Calculated properties

- tellurite (TeO2): r²SCAN electronic permittivity by r2SCAN 4.55 [experiment: TeO2 (alpha, tetragonal paratellurite, P41212): electronic permittivity = 5.38 (single crystal, along c, 300 K, FT-IR reflectance)]
- Ba2VO3N (space group Pnma): r²SCAN electronic permittivity by r2SCAN 4.03